Simulation summary

tetragonal LuSi₂NbO₈ (space group I4̄m2) by SevenNet-l3i5+D3(BJ) (machine-learned potential) (remark: without LO-TO splitting) → highest optical phonon frequency at Γ 1037 cm^-1
monoclinic Ag₃Cu₃Sn₂ (space group Pm) by DFT-PBE (remark: doubtful: it includes the strain energy of another functional's geometry) → formation enthalpy 0.1 eV/atom
TaRu3 (space group Pm-3m), +1.5% uniaxial strain along [110] by LDA (VWN) → DOS within ~0.2 eV of EF 1.143 states/eV per atom, mean Fermi velocity ⟨vF⟩ 4.706 10⁵ m/s
rhombohedral Zn₃CdSnSiO₈ (space group R3m) by PBE0 → calculated minimum vertical band gap 3.563 eV
rhombohedral InFeO₃ (space group R32) by DFT-PBE → V/N 12 Å³/atom [experiment: InFeO3 (P63/mmc): volume = 11.67 Å³/atom (296 K, diffraction)]
orthorhombic Na₅LiS₆ (space group Amm2), -0.75% (001) biaxial strain by DFT-PBE → V/N 22 Å³/atom
tetragonal GdAgOSe (space group I4₁md) by SevenNet-l3i5 (machine-learned potential) → formation enthalpy -1.5 eV/atom
orthorhombic LaGaO₃ (space group Imma), uniaxial ε_[001] = +1.5%, ε⊥ = 0 by MACE-MPA-0+D3(BJ) (machine-learned potential) → E_strain 2.754 meV per atom, uniaxial stress (+ tensile, − compressive) 4.881 GPa
alpha-Hf by DFT-PBE → DOS within ~0.2 eV of EF 0.803 states/eV per atom, mean Fermi velocity ⟨vF⟩ 3.900 10⁵ m/s
Fe2Pt3Ni3 (space group P4mm) by EAM (force field) → elastic constant C44 97.17 GPa, Hill-averaged Poisson ratio 0.370, isotropic aggregate VP 4.164 km s⁻¹, shear sound speed (polycrystalline) 1.890 km s⁻¹, Debye characteristic temperature from elastic data 275.5 K
tetragonal RbLaIrO₄ (space group I4mm) by DFT-PBE → DOS within ~0.2 eV of EF 0.595 states/eV per atom
trigonal AuScSe₂ (space group P3m1), +2.4% (112̄0) biaxial strain by DFT-PBE (remark: doubtful: it relaxed to a cell whose proportions differ from the given one's by over 8%) → V/N 29 Å³/atom
rhombohedral HfZrNi₂Sn₂ (space group R3m) by DFT-PBE → orientationally averaged effective hole mass (harmonic average) 0.597 m0
monoclinic Pb₂SSe (space group P2/m), +1% (010) biaxial strain by PET-MAD-S 1.6 (machine-learned potential) → E_strain 1.570 meV per atom, average in-plane stress (tensile positive) 0.868 GPa
trigonal Pb₆Se₅Te (space group P3m1) by DFT-r2SCAN → formation enthalpy -0.5 eV/atom
orthorhombic Cu₂CoSnSe₄ (space group Fmm2), under 4.5 GPa pressure by DFT-PBEsol → longest Sn–X distance (X = first-shell neighbor) 2.593 Å, dilatation ΔV/V -5.583 %
tetragonal WCrN (space group P4/nmm), uniaxially strained by +1% along [110] by PET-OMat-S (machine-learned potential) → V/N 11 Å³/atom
monoclinic Pb₃Hf₂SnO₉ (space group Cm) by DFT-r2SCAN → formation enthalpy -2.5 eV/atom
hexagonal Rh₅B₄ (space group P6₃/mmc), under 15 GPa pressure by PET-OMat-S (machine-learned potential) → V/N 10 Å³/atom [experiment: Rh5B4 (P63/mmc) at ambient pressure: volume = 10.72 Å³/atom (diffraction)]
wurtzite BN, -2% (112̄0) biaxial strain by PET-OMat-S (machine-learned potential) → E_strain 15.45 meV per atom, average in-plane stress (tensile positive) -21.60 GPa
monoclinic TaVMoO₈ (space group Cm), -2.25% (010) biaxial strain by DFT-PBEsol → V/N 13 Å³/atom
WMoO4 (space group Pnc2) by RPBE → V/N 11 Å³/atom
trigonal Nb₆CN₂ (space group P3̄m1), -1% (0001) biaxial strain by MACE-MPA-0 (machine-learned potential) → E_strain 3.422 meV per atom, average in-plane stress (tensile positive) -3.987 GPa
orthorhombic Co₂RuPdSi₈ (space group Pmm2) by AM05 (remark: doubtful: it includes the strain energy of another functional's geometry) → formation enthalpy -0.5 eV/atom